PBEsol run on ordered PtGe₀.₅Si₀.₅ (Pmma) finished: mean density of states in a window of roughly ±0.2 eV centred on E_F = 0.183 states/eV per atom
PBEsol run on AgCu2Al3 (P2/m), neutral Al vacancy (next to 4 Ag, 6 Al and 2 Cu), 36-atom cell finished: average nearest-neighbor outward relaxation at the defect site = -0.033 Å, displacement d_max of the most displaced host atom = 0.067 Å
revPBE+D3(BJ) run on AgTe₂Se (I4/mmm) (remark: doubtful) finished: mean density of states in a window of roughly ±0.4 eV centred on E_F = 0.470 states/eV per atom
WC run on 2H-aluminium nitride finished: cell volume per atom = 11 Å³/atom; vs expt.: volume 10.43 Å³/atom (diffraction)